Calculated properties

compound  symmetry  case  theory  remark  result  experiment
chalcopyrite BeSiN2  I-42d  -  PBEsol on HSE06 bands with spin–orbit coupling  -  electron mobility at 300 K (mean over directions) 1343 cm²/(V s); electron mobility at 300 K (in the basal plane) 1621 cm²/(V s); hole mobility at 300 K (mean over directions) 67.40 cm²/(V s); hole mobility at 300 K (in the basal plane) 66.80 cm²/(V s); hole mobility at 300 K (along c) 68.61 cm²/(V s)  -
Bi1 Sb2 Sc1 Te6  R3m  -  rVV10  without LO-TO splitting  highest zone-center phonon frequency 212 cm-1  -
Al2 C2 Hf3 Ta1  P3m1  -  PBEsol  -  lowest optical phonon at the zone centre (negative if imaginary) 56.91 cm⁻¹; resistivity from phonons at 300 K (in the basal plane) 19.78 μΩ cm; resistivity from phonons at 300 K (along c) 37.40 μΩ cm; electron-phonon coupling constant λ 0.252; electrons' mean free path at 300 K 9.458 nm  -
Cs2LiInCl6  P-3m1  +1.5% uniaxial strain along [1-100]  vdW-DF-cx  -  energy relative to the unstrained cell 0.566 meV/atom; uniaxial stress, positive in tension 0.424 GPa  -
Br3 Hg1 Li1  C2/m  -1% biaxial strain in the (001) plane  r²SCAN+D3(BJ)  -  theoretical band gap 2.29 eV  -
Ag1 O3 Se1  P-1  -  rVV10  without LO-TO splitting  highest zone-center phonon frequency 701 cm-1  -
211 MAX phase Zr2AlC  -  -  rMS-RPBEl  -  volume 17.5 Å³/atom  -
Ge2 Hf1 O8 Pb1  Pmmm  -  r2SCAN  -  density 8.101 g/cm³; mean distance to the nearest neighbour 1.936 Å; lattice constant a 3.084 Å; lattice constant b 6.551 Å; lattice constant c 6.685 Å; mean distance from the Pb site to its 6 nearest neighbours 2.123 Å  -
Ba1 Sb2 Sr2  P-3m1  -  PBEsol  doubtful: two programs disagree under PBEsol  theoretical smallest direct gap 1.352 eV  -
Mo2 Nb2 Ta1  I4/mmm  -  PET-OMat-S (machine-learned potential)  -  shear modulus (Hill average) 49.37 GPa; Young's modulus (Hill average) 137.1 GPa; elastic constant C11 310.2 GPa; elastic constant C12 156.8 GPa; elastic constant C13 154.6 GPa; elastic constant C33 288.6 GPa  -
HfPt2Se5Te  P3m1  -2.4% biaxial strain in the (0001) plane  vdW-DF3-opt2  -  density of states within about 0.2 eV of the Fermi level 0.160 states/eV per atom; energy relative to the unstrained cell 11.71 meV/atom; mean in-plane stress, positive in tension -3.214 GPa  -
Si3Ge7  R3m  -  HSE06  -  volume 22.0 Å³/atom  -
Lu1 N2 Zr1  R-3m  -  optB86b-vdW  -  density of states within about 0.2 eV of the Fermi level 0.239 states/eV per atom; mean Fermi velocity 8.184 10⁵ m/s  -
Cs1 Li1 Mn1 Te2  I-4m2  +0.8% biaxial strain in the (001) plane  HSEsol  not the ground state; without LO-TO splitting  highest zone-center phonon frequency 314 cm-1  -
Al1 Li1 S2  P-3m1  -  r2SCAN  -  mean electron effective mass 0.44 m_e  -
O4 Sr3 Zn1  Cmmm  -  PBE0-1/3  -  theoretical smallest direct gap 4.939 eV  -
Ag2 In2 Mg1 Sr1  P-3m1  +1.5% shear strain between [1-100] and [0001]  HSE06  -  density of states within about 0.2 eV of the Fermi level 0.372 states/eV per atom; energy relative to the unstrained cell 0.299 meV/atom; shear stress 0.248 GPa  -
Cr1 Sn4  Im-3m  on the lattice of CrAl4  MACE-MPA-0 (machine-learned potential)  -  lowest optical phonon at the zone centre (negative if imaginary) -62.26 cm⁻¹  -
Co4 Pd1 Pt1  P2/m  on the lattice of MnCo4Pd  N12  -  net magnetic moment 1.17 μB/atom  -
TiTeHBr  R3m  -  rVV10  -  formation energy -0.81 eV/atom  -
Au1 Pd1  R-3m  -  PBEsol  -  phonon-limited resistivity at 300 K 3.7 μΩ cm  Au1 Pd1 (alloy, Fm-3m): resistivity 23.53 μΩ cm (293 K, recommended value from a critical evaluation of measurements)
Ti6Nb2MoNi3  Cmmm  -  PBEsol  doubtful: it relaxed to a cell whose proportions differ from the given one's by over 8%  bulk modulus 161 GPa  -
ordered AgInSe0.5S0.5Te  C2  -  r2SCAN  -  hole mass (harmonic mean over directions) 0.224 m_e; highest zone-centre vibration of the computed cell 286.2 cm⁻¹; energy of mixing from AgInSeTe and AgInSTe in the I212121 structure -0.616 meV/atom  -
CaMnS2O8  C2/m  -  HSE06  doubtful: two programs disagree under PBEsol  lowest optical phonon at the zone centre (negative if imaginary) 41.55 cm⁻¹  -
Ge1 O6 Sc2 Zn1  R-3  -  MS1  -  formation energy -2.57 eV/atom  -
Ag1 S1 Se1 Y1  P3m1  +1% biaxial strain in the (0001) plane  r²SCANh  -  theoretical band gap 2.76 eV  -
ordered Ba0.5Sr0.5PdAs  P-3m1  -  PBEsol  without LO-TO splitting  highest zone-center phonon frequency 217 cm-1  -
Ag2 Al3 La1  P6/mmm  -  HSE06  -  volume 20.0 Å³/atom  -
Al4 As4 S1 Zn1  R3m  +2.4% biaxial strain in the (0001) plane, other dimensions held  r2SCAN  -  energy relative to the unstrained cell 14.08 meV/atom; mean in-plane stress, positive in tension 4.000 GPa  -
ordered Mg0.5Hg0.5Te  P-4m2  -0.5% biaxial strain in the (001) plane  PBEsol  -  volume 33.8 Å³/atom  -
B4 N1 P3  P3m1  -  r²SCAN+rVV10  -  hole mass (harmonic mean over directions) 0.339 m_e  -
thortveitite-type Sc2Ge2O7  C2/m  -  optB86b-vdW  -  theoretical smallest direct gap 4.535 eV  -